First-principles data

## rhombohedral La2NiMnO6
r²SCAN results
net magnetic moment: 0.50 μB/atom
lab value: La2NiMnO6 (cation-ordered double perovskite, P21/c): saturation moment per atom = 0.45 μB (powder, 5 K, magnetometry)

## DyMg7 in Im-3m
GGA-PBE results
remark: 4f moments left out
net magnetic moment: 0.00 μB/atom

## Cu3VTeS3 in No. 160
r²SCAN results
net magnetic moment: 0.00 μB/atom

## Na3CrF6 in P-31c
r2SCAN+U results
remark: the magnetic order is undecided
net magnetic moment: 0.30 μB/atom

## CrTaO4 in I41md
PBE+U results
net magnetic moment: 0.50 μB/atom

## Tl2CoF4 in No. 139
r²SCAN results
net magnetic moment: 0.00 μB/atom

## TiS3 in P21/m
GGA-PBE results
net magnetic moment: 0.00 μB/atom

## HPO3 in P212121
r2SCAN+rVV10 results
net magnetic moment: 0.00 μB/atom

## Rb2Na4O3 in No. 164
r2SCAN+rVV10 results
net magnetic moment: 0.00 μB/atom

## FeSbOF6 in Imma
r2SCAN+U results
net magnetic moment: 0.00 μB/atom

## LaNi2ZnSi in I4mm
r²SCAN results
net magnetic moment: 0.00 μB/atom

## CsUOCl4 in P4/mcc
r²SCAN results
net magnetic moment: 0.00 μB/atom

## RbBeP in No. 11
r2SCAN+rVV10 results
net magnetic moment: 0.00 μB/atom

## LiSmSe2 in I41/amd
r²SCAN results
remark: 4f moments left out
net magnetic moment: 0.00 μB/atom

## CsAlS2 in Fddd
GGA-PBE results
net magnetic moment: 0.00 μB/atom

## double perovskite NaLa2TaO6
GGA-PBE results
net magnetic moment: 0.00 μB/atom